Simulation summary

| formula | space group | system | method | remark | result | expt. |
|---|---|---|---|---|---|---|
| tetragonal Ag₂TeI₄ | I4/m | - | GFN1-xTB (tight binding) | - | bulk modulus B_0 10 GPa | - |
| monoclinic ordered Cd₀.₂₅Hg₀.₂₅Zn₀.₅Se | Cm | +1% uniaxial deformation along [100] | PET-MAD-S 1.6+D3(BJ) (machine-learned potential) | without LO-TO splitting | top zone-centre optical mode 213 1/cm | - |
| tetragonal InPd₅P | P4/mmm | - | r2SCAN | - | basal-plane resistivity due to electron-phonon scattering at 300 K 15.22 uOhm cm; 300 K lattice-scattering resistivity along c 9.553 uOhm cm; dimensionless electron–phonon coupling λ_el-ph 0.128; electronic mean free path at T = 300 K 26.04 nm | - |
| Sc3HF2Br3I3 | Cm | - | vdW-DF2 | doubtful | electron band mass 1.38 m0 | - |
| Sr6Ir3Zn2Cd | Cm | - | SCAN+rVV10 | doubtful: it includes the strain energy of another functional's geometry | ΔE_f -0.28 eV per atom | - |
| rhombohedral Sr₂NCl | R3̄m | keeping the Ba₂NCl lattice | HSE06 | - | calculated lowest direct band-gap energy E_dir 2.431 eV | - |
| orthorhombic ordered BaSi₀.₅Ge₀.₅ | Amm2 | - | r2SCAN | - | ΔE_f -0.62 eV per atom | - |
| cubic ordered RbMg₀.₅Cd₀.₅F₃ | Fm3̄m | - | r2SCAN+SOC | doubtful | direction-averaged hole mass m_h (harmonic mean) 7.001 m0 | - |
| tetragonal InAu₂ | I4/mmm | - | LDA (VWN)+SOC | - | calculated band gap 0.00 eV | - |
| Ni4SeTe3 | R3m | - | HISS | doubtful: it relaxed to a cell whose proportions differ from the given one's by over 8% | calculated band gap 0.00 eV | - |
| cubic CuWTi₂ | Fm3̄m | - | r2SCAN+rVV10 | - | ΔE_f -0.01 eV per atom | - |
| tetragonal Ni₄CaSiP₂ | P4/mmm | - | PBEsol+DMFT | - | max. long-lived d moment (PM state) 0.059 Bohr magnetons; largest unscreened (instantaneous) d-shell local moment 0.975 Bohr magnetons; quasi-particle mass in units of the bare band mass 1.250 | - |
| cubic ZrMnF₆ | - | ε_biax = +1% in the (001) plane | HSE06 | - | atomic volume 17.9 Å3/atom | - |
| ZnCd3STe3 | Cm | - | r2SCAN | - | ΔE_f -0.62 eV per atom | - |
| Mg3Cd4S5Se2 | R3m | - | PBEsol+D3 | - | atomic volume 24.2 Å3/atom | - |
| zinc-blende AlP | F4̄3m | +1% uniaxial deformation along [110] | PET-OMAD-S (machine-learned potential) | - | κ_l,avg (300 K) 86.45 W/(m K); orientation-averaged phonon thermal conductivity at 300 K for isotopically pure material 86.45 W/(m K) | unstrained AlP (sphalerite, F-43m): thermal conductivity 92 W/(m K) (300 K) |
| CdBr3 | C2 | - | PET-MAD-S 1.6 (machine-learned potential) | doubtful: it relaxed to a cell whose proportions differ from the given one's by over 8% | atomic volume 35.1 Å3/atom | - |
| rhombohedral ordered In₀.₅Al₀.₅P₀.₂₅As₀.₇₅ | R3m | [11̄00]–[112̄0] shear strain: +3.38% | optB86b-vdW | - | calculated band gap 0.53 eV | - |
| hexagonal In₃Ag₄Cu | P6̄m2 | - | HSEsol | - | calculated band gap 0.00 eV | - |
| rhombohedral MoZnF₆ | R3̄ | - | PBEsol | - | lowest zone-center optical phonon frequency (negative if imaginary) 96.33 1/cm | - |
| monoclinic BiScSb₂Se₂Te₄ | Pm | - | r2SCAN+D3(BJ) | - | shortest Bi nearest-neighbour distance 2.978 Å; maximum distance from Bi to its first-shell neighbors 3.228 Å | - |
| In4N2PAs | I-4 | - | HSE06 | - | calculated lowest direct band-gap energy E_dir 0.318 eV | - |
| Sn3SeS5 | P3m1 | +0.75% biaxial strain in the (0001) plane | PET-MAD-S 1.6+D3(BJ) (machine-learned potential) | - | lowest zone-center optical phonon frequency (negative if imaginary) 24.01 1/cm | - |
| CsHSe | P21/m | - | LDA | doubtful: it includes the strain energy of another functional's geometry | ΔE_f -0.74 eV per atom | CsHSe (Pm-3m): formation enthalpy -36.7 kcal/mol, or -0.53 eV/atom (298 K) |
| anatase (TiO₂) | - | +1.5% uniaxial deformation along [100] | r2SCAN+D3(BJ) | - | low-frequency dielectric constant 51.7 | unstrained TiO2 (anatase, I41/amd): static permittivity 30 |
| tetragonal Ga₂GeTe | I4̄2d | ε_biax = +3% in the (001) plane | PET-OMat-S (machine-learned potential) | - | strain energy E_s 10.23 meV/atom; half-trace of the in-plane stress tensor (compression negative) 1.914 GPa | - |
| RbNa2P | R-3m | - | PBEsol | - | shear modulus (VRH average) 10.75 GPa; VRH-averaged elastic modulus E 25.68 GPa; elastic stiffness coefficient c11 55.03 GPa; elastic stiffness coefficient c12 13.64 GPa; elastic stiffness coefficient c13 3.20 GPa | - |
| orthorhombic SO₂ | Pmc2₁ | - | rVV10 | without LO-TO splitting | top zone-centre optical mode 1168 1/cm | SO2 (Aea2): highest zone-centre phonon 1322 cm⁻¹ (infrared absorption) |
| monoclinic Cs₂H₂SeS | Pm | - | BEEF-vdW | - | mixing energy relative to CsHS and CsHSe in the P21/m structure 2.772 meV/atom | - |
| tetragonal PtSr₃O₄ | I4/mmm | - | PBEsol | - | bulk modulus B_0 104 GPa | - |
| tetragonal Al₃Co₂Ag | P4/mmm | - | r2SCAN | - | atomic volume 12.9 Å3/atom | - |
| rutile-type RuO₂ | - | - | rVV10 | - | atomic volume 10.9 Å3/atom | volume 10.45 Å³/atom (diffraction) |